Simulation summary

DFT (PBEsol) gives an isolated sheet of NbSe2 (remark: without LO-TO splitting) a highest phonon wavenumber at q = 0 (without LO–TO splitting) of 295 cm-1.

PET-MAD-S 1.6 (machine-learned potential) predicts that orthorhombic ordered Ta1.5Nb0.5O5 [Amm2] (under an applied pressure of 3 GPa) (remark: without LO-TO splitting) has a highest phonon wavenumber at q = 0 (without LO–TO splitting) of 1022 cm-1.

As measured, CoSi (P213) has a highest zone-centre phonon of 420 cm⁻¹ (single crystal, infrared reflectivity). DFT (PBEsol) predicts that FeSi-type CoSi (remark: without LO-TO splitting) has a highest phonon wavenumber at q = 0 (without LO–TO splitting) of 441 cm-1.

DFT-LDA gives cubic CaFCl [F-43m] (remark: without LO-TO splitting) a highest phonon wavenumber at q = 0 (without LO–TO splitting) of 280 cm-1.

r2SCAN meta-GGA gives hexagonal SrKCO3F [P-6m2] (+4.5% strain along the [0001] axis, no transverse cell relaxation) (remark: without LO-TO splitting) a highest phonon wavenumber at q = 0 (without LO–TO splitting) of 1439 cm-1.

In the lab, unstrained Si (Fd-3m) shows a highest zone-centre phonon of 523 cm⁻¹ (298 K, Raman scattering). DFT (PBE) gives Si-III ((001) biaxial strain, ε = +1%) (remark: without LO-TO splitting) a highest phonon wavenumber at q = 0 (without LO–TO splitting) of 440 cm-1.

MACE-MPA-0 (machine-learned potential) predicts that trigonal ordered Si0.125Ge0.875 [P3m1] (remark: without LO-TO splitting) has a highest phonon wavenumber at q = 0 (without LO–TO splitting) of 343 cm-1.

DFT (PBE) gives L12 Co3Nb [Pm-3m] ((001) biaxial strain, ε = -1%) (remark: without LO-TO splitting) a highest phonon wavenumber at q = 0 (without LO–TO splitting) of 262 cm-1.

PET-OMat-S (machine-learned potential) gives tetragonal HgCuPb2O4 [P4/mmm] (remark: without LO-TO splitting) a highest phonon wavenumber at q = 0 (without LO–TO splitting) of 590 cm-1.

GFN1-xTB (tight binding) gives SiSn [Pmma] (-0.8% biaxial strain in the (001) plane) (remark: without LO-TO splitting) a highest phonon wavenumber at q = 0 (without LO–TO splitting) of 473 cm-1.

DFT (PBE) gives Y2CaSe4 [Fd-3m] (remark: without LO-TO splitting) a highest phonon wavenumber at q = 0 (without LO–TO splitting) of 212 cm-1.

In experiments on unstrained Ge (diamond, Fd-3m), the highest zone-centre phonon is 300.7 cm⁻¹ (single crystal, 298 K, Raman scattering). GFN1-xTB (tight binding) gives 4H-Ge (shear strain of +2.25% between the [1-100] and [0001] directions) (remark: without LO-TO splitting) a highest phonon wavenumber at q = 0 (without LO–TO splitting) of 231 cm-1.

DFT (PBEsol) predicts that ZnSiN2 [P3m1] (-0.75% biaxial strain in the (0001) plane) (remark: without LO-TO splitting) has a highest phonon wavenumber at q = 0 (without LO–TO splitting) of 1009 cm-1.

EAM (force field) predicts that tetragonal Al2Mo [P4/mmm] ((001) biaxial strain, ε = +1.5%) (remark: without LO-TO splitting) has a highest phonon wavenumber at q = 0 (without LO–TO splitting) of 246 cm-1.

In the lab, unstrained CaSO4 (Cmcm) shows a highest zone-centre phonon of 1160 cm⁻¹ (Raman). DFT (PBE) predicts that CaSO4 [F-43m] (+1% uniaxial strain along [111]) (remark: without LO-TO splitting) has a highest phonon wavenumber at q = 0 (without LO–TO splitting) of 1057 cm-1.

MACE-MPA-0 (machine-learned potential) gives tetragonal Co2CeGeSi [I4mm] (remark: without LO-TO splitting) a highest phonon wavenumber at q = 0 (without LO–TO splitting) of 339 cm-1.